## 3C-SiC (F-43m), -2% uniaxial strain along [110]
revPBE+D3(BJ) results
me*: 0.29 m_0
expt.: unstrained SiC (zincblende, F-43m): electron mass = 0.31 m_e

## rocksalt boron nitride
GGA-PBEsol results
arithmetic mean of the Voigt and Reuss shear moduli: 342.6 GPa
isotropic Young's modulus in the Voigt–Reuss–Hill (VRH) scheme: 800.1 GPa
relative energy vs. the sphalerite-type polymorph: 1682 meV atom⁻¹
Hill-averaged Poisson ratio: 0.168
expt.: BN (F-43m): Poisson's ratio = 0.12 (single crystal, dense-aggregate value from single-crystal elastic constants); BN (h-BN, P63/mmc): Young's modulus = 84 GPa (ceramic, 298 K); BN (zincblende, F-43m): shear modulus = 399 GPa (single crystal, Brillouin scattering)